Relaxed structures from a DFT study of Ag on Nb's site in Nb2O5 (C2/c)

They can include metastable forms and reference structures, such as a clean host or a free molecule. Learned potentials proposed many of the starting structures, and made any amorphous part.

A periodic cell (AgNb19O50, charge +6, net moment 4 μB), relaxed in HSE06 with forces of up to 0.17 eV/Å left:
70
Lattice="6.3972 -7.3394 0.0298 -7.8231 -2.4465 5.3619 -4.9713 -7.3394 -5.4214" pbc="T T T"
Nb -3.344 -10.951 -4.206
O 0.952 -14.199 -4.15
Nb -0.755 -13.696 -4.045
Ag -3.489 -6.26 -4.042
O -1.661 -10.104 -3.468
O -1.769 -15.087 -3.294
O -4.126 -9.401 -2.967
O -0.756 -12.515 -2.625
O -7.063 -10.022 -2.594
O -0.973 -7.54 -2.545
O -3.201 -11.808 -2.146
O 3.166 -9.488 -2.075
O -3.562 -6.718 -1.655
O -4.567 -5.752 -1.578
Nb -4.085 -13.215 -1.415
O -5.978 -12.878 -1.356
Nb -1.302 -11.056 -1.422
O 0.519 -10.457 -1.421
Nb -7.822 -8.553 -1.426
Nb -4.274 -8.781 -1.323
O -6.081 -7.963 -1.29
Nb 2.222 -6.146 -1.279
Nb -1.329 -5.976 -1.337
O 0.426 -5.405 -1.291
Nb 2.316 -10.746 -0.987
O -8.79 -11.999 -0.918
O -2.449 -9.466 -0.759
O -2.664 -14.412 -0.711
O 4.039 -6.909 -0.707
O -2.364 -4.444 -0.681
O -4.991 -10.216 -0.26
O 1.501 -2.667 -0.285
O -4.817 -5.302 -0.245
O 1.529 -7.571 -0.094
O -1.487 -12.043 0.028
O -8.064 -9.553 0.09
O -1.478 -7.045 0.12
O -1.396 -2.061 0.053
O -10.269 -10.26 0.381
O -7.42 -14.117 0.458
O -4.038 -12.655 0.611
O 2.65 -5.124 0.571
O -4.024 -7.801 0.675
O -3.941 -2.718 0.659
O -6.39 -14.009 1.04
O -0.374 -9.295 1.236
Nb -2.136 -8.565 1.215
O -6.914 -7.003 1.223
Nb -1.846 -3.486 1.238
Nb -8.713 -6.174 1.288
O -0.181 -4.28 1.341
O -6.734 -11.589 1.403
Nb -8.507 -10.982 1.352
Nb -4.944 -11.005 1.389
Nb -5.193 -6.496 1.396
Nb 1.28 -8.456 1.479
O -2.891 -5.148 1.876
O -3.156 -10.146 1.965
O -9.665 -7.625 2.073
O -5.566 -4.722 2.218
O -5.625 -9.485 2.523
O 0.667 -7.047 2.582
O -8.558 -5.141 2.726
O -2.183 -7.674 2.799
O -4.654 -6.977 3.21
O -4.672 -2.176 3.231
Nb -2.748 -5.889 3.5
Nb -5.532 -3.781 3.767
Nb -2.686 -10.845 3.888
O -0.946 -10.335 3.893

A periodic cell (AgNb19O50, charge +5, net moment 1 μB), relaxed in HSE06 with forces of up to 0.17 eV/Å left:
70
Lattice="6.3972 -7.3394 0.0298 -7.8231 -2.4465 5.3619 -4.9713 -7.3394 -5.4214" pbc="T T T"
O 0.951 -14.192 -4.213
Nb -3.349 -10.95 -4.21
Ag -3.498 -6.249 -4.167
Nb -0.762 -13.7 -4.057
O -1.668 -10.139 -3.459
O -1.763 -15.091 -3.327
O -4.131 -9.429 -2.967
O -0.756 -12.531 -2.622
O -7.054 -10.022 -2.611
O -1.029 -7.535 -2.578
O -3.207 -11.825 -2.139
O 3.146 -9.479 -2.097
O -3.553 -6.707 -1.68
O -4.558 -5.733 -1.58
Nb -4.079 -13.224 -1.401
Nb -1.303 -11.041 -1.448
O 0.525 -10.466 -1.434
Nb -7.779 -8.553 -1.416
O -6.04 -7.918 -1.351
Nb -1.357 -6.004 -1.352
O -5.987 -12.906 -1.327
Nb -4.267 -8.768 -1.331
Nb 2.195 -6.143 -1.272
O 0.412 -5.424 -1.314
Nb 2.318 -10.749 -0.996
O -8.77 -12.014 -0.858
O -2.439 -9.449 -0.767
O -2.657 -14.411 -0.709
O 4.023 -6.928 -0.718
O -2.374 -4.447 -0.693
O -4.981 -10.181 -0.258
O 1.462 -2.794 -0.342
O -4.802 -5.295 -0.245
O 1.519 -7.574 -0.089
O -1.49 -12.023 0.011
O -1.418 -2.08 0.034
O -7.845 -9.516 0.08
O -1.48 -7.037 0.107
O -10.268 -10.33 0.389
O -7.292 -14.115 0.592
O -4.039 -12.636 0.601
O 2.661 -5.15 0.575
O -4.012 -7.767 0.689
O -3.956 -2.734 0.657
O -6.244 -14.058 1.151
O -0.384 -9.276 1.239
Nb -2.18 -8.584 1.241
O -6.89 -6.945 1.225
Nb -1.846 -3.505 1.234
O -6.793 -11.578 1.325
Nb -8.663 -10.923 1.257
Nb -8.72 -6.153 1.28
Nb -5.064 -11.013 1.381
Nb -5.18 -6.433 1.437
O -0.192 -4.301 1.354
Nb 1.273 -8.466 1.49
O -2.899 -5.16 1.898
O -3.151 -10.131 1.971
O -9.674 -7.606 2.021
O -5.523 -4.716 2.32
O -5.641 -9.493 2.526
O 0.663 -7.061 2.595
O -8.568 -5.13 2.73
O -2.174 -7.675 2.816
O -4.635 -6.996 3.237
O -4.658 -2.165 3.252
Nb -2.756 -5.893 3.532
Nb -2.708 -10.848 3.876
O -0.96 -10.324 3.912
Nb -5.553 -3.72 3.887

A periodic cell (AgNb19O50, charge +1, net moment 1 μB), relaxed in HSE06 with forces of up to 0.36 eV/Å left:
70
Lattice="6.3972 -7.3394 0.0298 -7.8231 -2.4465 5.3619 -4.9713 -7.3394 -5.4214" pbc="T T T"
O 1.572 -13.925 -4.741
Nb -1.108 -13.324 -4.112
Nb -3.65 -10.801 -4.02
O -5.54 -7.074 -3.885
O -1.783 -14.964 -3.372
O -1.714 -10.094 -3.398
O 2.268 -11.931 -2.912
O -4.228 -9.393 -2.87
O -0.752 -12.475 -2.596
O -7.119 -9.992 -2.626
O -0.753 -7.596 -2.578
O -3.242 -11.802 -2.122
O 3.204 -9.453 -2.029
O -3.195 -7.009 -1.797
Nb -4.104 -13.272 -1.425
Nb 2.243 -11.026 -1.389
Nb -1.348 -10.864 -1.409
O 0.438 -10.334 -1.36
Nb -7.805 -8.527 -1.414
Nb 2.157 -6.099 -1.417
O -5.969 -12.934 -1.251
Nb -4.226 -8.431 -1.273
O -6.034 -7.836 -1.344
Nb -1.387 -6.104 -1.297
O 0.392 -5.435 -1.342
O -2.59 -14.397 -0.667
O -8.788 -11.928 -0.747
O -2.395 -9.428 -0.707
O 3.942 -6.982 -0.675
O -2.402 -4.537 -0.694
O -4.895 -10.086 -0.182
O -4.864 -5.159 -0.164
O 1.448 -2.635 -0.159
O 1.483 -7.573 -0.118
O -1.473 -11.967 0.009
O -7.862 -14.462 0.123
O -7.771 -9.494 0.061
O -1.427 -2.143 0.083
O -1.386 -7.052 0.206
O -10.194 -10.127 0.49
O -3.976 -12.655 0.627
O -3.925 -7.694 0.707
O 2.319 -5.157 0.703
O -3.922 -2.756 0.652
O -6.742 -11.664 1.282
Nb -4.952 -11.074 1.293
Nb -8.55 -11.004 1.275
O -0.338 -9.251 1.326
Ag -10.944 -8.427 1.312
O -6.688 -6.753 1.278
Nb -8.466 -6.082 1.267
Nb -2.188 -3.674 1.321
Nb -2.139 -8.601 1.357
Nb 1.432 -8.591 1.351
Nb -4.914 -6.102 1.354
O -0.378 -4.283 1.358
O -3.167 -10.123 1.966
O -3.083 -5.221 2.03
O -9.307 -7.626 2.051
O -5.669 -9.539 2.484
O -5.578 -4.626 2.527
O 0.737 -7.078 2.63
O -8.512 -5.095 2.735
O -2.145 -7.637 2.85
O -4.64 -2.09 3.324
O -4.635 -7.018 3.366
O -1.05 -10.338 3.934
Nb -2.883 -10.959 3.987
Nb -5.655 -3.581 4.003
Nb -2.831 -6.104 4.059

A periodic cell (AgNb19O50, charge +6), relaxed in DD-RSH-CAM with forces of up to 0.31 eV/Å left:
70
Lattice="6.3972 -7.3394 0.0298 -7.8231 -2.4465 5.3619 -4.9713 -7.3394 -5.4214" pbc="T T T"
O 0.917 -14.17 -4.159
Nb -3.32 -10.934 -4.194
Ag -3.533 -6.231 -4.058
Nb -0.783 -13.692 -4.046
O -1.65 -10.091 -3.47
O -1.773 -15.082 -3.282
O -4.107 -9.409 -2.948
O -0.78 -12.52 -2.628
O -7.071 -10.007 -2.628
O -0.988 -7.525 -2.58
O -3.198 -11.812 -2.154
O 3.16 -9.493 -2.075
O -3.572 -6.737 -1.654
O -4.573 -5.783 -1.542
Nb -4.071 -13.214 -1.419
O -5.966 -12.906 -1.358
Nb -1.299 -11.066 -1.424
O 0.525 -10.513 -1.402
Nb -7.817 -8.57 -1.439
Nb -1.342 -5.991 -1.356
Nb -4.261 -8.783 -1.317
O -6.088 -8.008 -1.282
Nb 2.218 -6.151 -1.274
O 0.413 -5.452 -1.3
Nb 2.325 -10.753 -0.98
O -8.777 -12.008 -0.925
O -2.456 -9.477 -0.753
O -2.667 -14.411 -0.715
O 4.033 -6.922 -0.709
O -2.364 -4.446 -0.682
O 1.536 -2.661 -0.269
O -4.97 -10.207 -0.235
O -4.756 -5.326 -0.226
O 1.551 -7.553 -0.066
O -1.504 -12.046 0.011
O -1.408 -2.067 0.029
O -8.073 -9.566 0.064
O -1.508 -7.052 0.084
O -10.301 -10.26 0.385
O -7.364 -14.069 0.557
O -4.038 -12.646 0.6
O 2.66 -5.114 0.561
O -3.944 -2.709 0.645
O -4.032 -7.809 0.673
O -6.346 -13.997 1.123
O -0.384 -9.246 1.237
Nb -2.157 -8.559 1.21
O -6.922 -6.979 1.223
Nb -1.827 -3.486 1.227
Nb -8.498 -10.968 1.334
Nb -8.729 -6.173 1.281
O -0.16 -4.236 1.333
O -6.735 -11.553 1.413
Nb -4.94 -10.997 1.394
Nb -5.207 -6.509 1.402
Nb 1.274 -8.451 1.486
O -2.854 -5.129 1.894
O -3.166 -10.134 1.971
O -9.683 -7.61 2.056
O -5.543 -4.739 2.229
O -5.61 -9.494 2.544
O 0.69 -7.041 2.582
O -8.589 -5.128 2.7
O -2.196 -7.656 2.766
O -4.659 -6.986 3.195
O -4.686 -2.192 3.222
Nb -2.736 -5.878 3.502
Nb -5.546 -3.791 3.76
Nb -2.699 -10.856 3.881
O -0.951 -10.38 3.873

A periodic cell (AgNb19O50, charge +5, net moment 1 μB), relaxed in DD-RSH-CAM with forces of up to 0.43 eV/Å left:
70
Lattice="6.3972 -7.3394 0.0298 -7.8231 -2.4465 5.3619 -4.9713 -7.3394 -5.4214" pbc="T T T"
O 0.929 -14.186 -4.185
Nb -3.327 -10.941 -4.201
Ag -3.491 -6.307 -4.122
Nb -0.771 -13.696 -4.049
O -1.662 -10.119 -3.461
O -1.769 -15.076 -3.314
O -4.112 -9.433 -2.936
O -0.772 -12.527 -2.623
O -7.057 -10 -2.645
O -1.048 -7.516 -2.608
O -3.202 -11.828 -2.146
O 3.13 -9.497 -2.103
O -3.566 -6.715 -1.659
O -4.556 -5.759 -1.557
Nb -4.068 -13.22 -1.401
O -5.97 -12.911 -1.352
Nb -1.305 -11.052 -1.442
O 0.521 -10.507 -1.406
Nb -7.783 -8.565 -1.431
Nb -1.356 -6.007 -1.357
Nb -4.272 -8.776 -1.312
O -6.048 -7.954 -1.345
Nb 2.208 -6.145 -1.263
O 0.412 -5.465 -1.313
Nb 2.319 -10.756 -0.986
O -8.755 -12.022 -0.881
O -2.442 -9.463 -0.751
O -2.658 -14.409 -0.707
O 4.029 -6.934 -0.71
O -2.373 -4.449 -0.69
O 1.499 -2.786 -0.324
O -4.966 -10.179 -0.229
O -4.772 -5.313 -0.236
O 1.54 -7.556 -0.063
O -1.513 -12.029 0.001
O -1.429 -2.08 0.009
O -7.86 -9.527 0.053
O -1.502 -7.046 0.077
O -10.249 -10.338 0.358
O -7.314 -14.079 0.594
O -4.05 -12.642 0.595
O 2.664 -5.142 0.568
O -3.958 -2.717 0.64
O -4.025 -7.775 0.689
O -6.305 -14.03 1.175
Nb -8.657 -10.915 1.248
Nb -2.192 -8.581 1.23
O -6.904 -6.925 1.229
Nb -1.829 -3.49 1.219
O -6.792 -11.548 1.328
O -0.391 -9.229 1.25
Nb -8.74 -6.158 1.276
O -0.175 -4.254 1.34
Nb -5.064 -11.013 1.397
Nb -5.197 -6.444 1.435
Nb 1.273 -8.454 1.496
O -2.864 -5.133 1.9
O -3.153 -10.12 1.986
O -9.674 -7.599 2.031
O -5.498 -4.735 2.329
O -5.622 -9.511 2.554
O 0.689 -7.052 2.598
O -8.598 -5.117 2.704
O -2.185 -7.652 2.778
O -4.642 -7.007 3.217
O -4.661 -2.175 3.237
Nb -2.737 -5.88 3.512
Nb -2.705 -10.849 3.864
O -0.955 -10.362 3.907
Nb -5.544 -3.732 3.88

A periodic cell (AgNb19O50, charge +2), relaxed in DD-RSH-CAM with forces of up to 0.28 eV/Å left:
70
Lattice="6.3972 -7.3394 0.0298 -7.8231 -2.4465 5.3619 -4.9713 -7.3394 -5.4214" pbc="T T T"
O 1.421 -14.098 -4.623
Nb -0.967 -13.338 -4.125
Nb -3.62 -10.836 -4.011
Ag -3.281 -6.049 -3.94
O -1.713 -14.953 -3.389
O -1.697 -10.067 -3.36
O 2.184 -11.998 -2.82
O -4.189 -9.431 -2.842
O -0.707 -12.474 -2.615
O -7.143 -10.006 -2.601
O -0.749 -7.566 -2.531
O -3.21 -11.82 -2.116
O 3.151 -9.489 -1.991
O -3.189 -7.052 -1.734
Nb -4.059 -13.287 -1.404
Nb -1.371 -10.9 -1.389
Nb -7.792 -8.518 -1.405
O -6.018 -7.845 -1.4
Nb 2.138 -6.093 -1.37
O -5.94 -12.958 -1.261
Nb 2.165 -11.118 -1.291
O 0.407 -10.364 -1.306
Nb -4.236 -8.476 -1.273
Nb -1.421 -6.113 -1.256
O 0.374 -5.467 -1.308
O -8.788 -11.89 -0.756
O 3.922 -7.015 -0.669
O -2.434 -4.554 -0.65
O -2.583 -14.385 -0.639
O -2.39 -9.448 -0.648
O -4.907 -10.073 -0.161
O 1.48 -7.574 -0.074
O -4.899 -5.177 -0.1
O 1.466 -2.638 -0.123
O -1.512 -11.997 0.018
O -7.867 -14.416 0.065
O -7.775 -9.467 0.063
O -1.491 -2.163 0.115
O -1.409 -7.055 0.229
O -10.19 -10.09 0.57
O -3.99 -12.623 0.658
O -3.975 -7.694 0.728
O 2.426 -5.177 0.737
O -3.943 -2.761 0.683
O -6.759 -11.616 1.285
Nb -8.578 -10.954 1.338
Nb -4.993 -11.049 1.306
Nb -2.144 -8.637 1.338
O -6.747 -6.719 1.319
Nb -8.533 -6.077 1.31
O -0.347 -9.215 1.398
Nb 1.444 -8.573 1.383
Nb -4.948 -6.17 1.403
O -0.372 -4.243 1.371
Nb -2.198 -3.674 1.353
O -3.168 -10.11 2.001
O -9.452 -7.609 2.047
O -3.134 -5.208 2.049
O -5.659 -9.549 2.545
O 0.791 -7.07 2.649
O -5.623 -4.607 2.578
O -2.187 -7.6 2.808
O -8.505 -5.039 2.762
O -4.625 -2.092 3.35
O -4.675 -7.015 3.362
Nb -3.076 -11.063 4.003
Nb -2.762 -6.14 3.989
Nb -5.433 -3.674 4.066
O -1.064 -10.24 4.198
O -1.212 -9.013 4.842
